* MgGaF5 (P-1): r2SCAN net magnetic moment μ 0.00 μB/atom
* orthorhombic Na2PdSe2 (Cmc21, orthorhombic): the study of doping limits (r²SCAN, against HSE06's band edges) CBM energy minus n-type Fermi-level pinning energy -0.17 eV, p-type pinning energy relative to the VBM -0.53 eV
* orthorhombic Y5P4Se (Immm, orthorhombic): r2SCAN heat of formation -1.97 eV per atom
* trigonal TiIr3Al2 (P-3m1, trigonal), neutral Ti vacancy defect (Vac_Ti), at the Ti-rich extreme: r2SCAN formation enthalpy 1.58 eV
* tetragonal Bi2OSe2 (P4/nmm, tetragonal): the study of doping limits (r²SCAN+rVV10, against HSE06's band edges) CBM energy minus n-type Fermi-level pinning energy 0.03 eV, p-type pinning energy relative to the VBM 0.11 eV
* monoclinic Ca2Zr3O8 (C2/m, monoclinic), Fe at an interstitial site (Fe_i): r2SCAN single-atom iron binding energy in the host -3.48 eV, ΔV on adding one Fe atom 4.6 Å3, ΔM_tot of the cell on adding one Fe atom 2 μB
* cubic ruthenium(VIII) oxide: r2SCAN density 3.51 g/cm³, energy relative to the most stable decomposition products 55 meV/atom, cohesive energy of the solid 4.21 eV per atom [lab value: RuO4 (orthorhombic): density = 3.29 g/cm³ (294 K)]
* trigonal Sc2N (P-3m1, trigonal): r2SCAN net magnetic moment μ 0.00 μB/atom
* monoclinic Hg7Zn24SnS32 (Cm, monoclinic), pH: 7: a Pourbaix diagram (r²SCAN, with tabulated energies of ions and oxides) aqueous decomposition free energy ΔG_pbx at 1.23 V and pH 7 3.85 eV per atom, dissolved plus gaseous atom fraction on an O- and H-free basis (pH = 7, E = 1.23 V) 98 %, volume of O-bearing solid corrosion products normalized to the volume of material consumed (pH 7, 1.23 V) 0.0
* orthorhombic Mn5Fe5Si6 (Amm2, orthorhombic): r2SCAN γ (most stable face and termination) 1.55 J m⁻², electron work function for the energetically most favorable surface orientation and termination 4.42 eV
* monoclinic Ac5Tc2O12 (C2/m, monoclinic): r2SCAN maximum magnetic moment on an individual atom 1.14 μB, saturation magnetization 0.00 T, E(lowest non-FM order) − E(FM) -82 meV per magnetic atom
* orthorhombic AgMgGaTe3 (C2221, orthorhombic): r²SCAN+rVV10 density 5.18 g/cm³, energy relative to the most stable decomposition products 14 meV/atom, cohesive energy of the solid 3.10 eV per atom
* stannite Cu2CdGeSe4 (I-42m): a learned potential, on slabs that it relaxed and DFT didn't mean surface energy γ of the equilibrium morphology (slabs relaxed by ML force field, not by DFT) 0.56 J m⁻², area fraction of the dominant facet family in the Wulff shape (MLIP-relaxed slabs, no DFT relaxation) 36 %, Wulff shape flatness (MLIP-relaxed slabs, no DFT relaxation) 1.521, equilibrium crystal shape (ECS) elongation from MLFF-relaxed slabs without DFT relaxation 1, sphericity of the equilibrium crystal shape from slabs relaxed with a machine-learning potential rather than DFT 0.92
* triclinic Mg17GaAl11H (P1, triclinic), nonmagnetic calculation: r2SCAN density 2.26 g/cm³, cohesive energy of the solid 2.48 eV per atom, DOS(EF) 0.297 per eV per atom
* hexagonal YHf2B6(20-21) (P6/mmm, hexagonal): r2SCAN workfunction 3.43 eV
* rhombohedral InAsTe3 (R3m, rhombohedral): r²SCAN+rVV10 heat of formation -0.15 eV per atom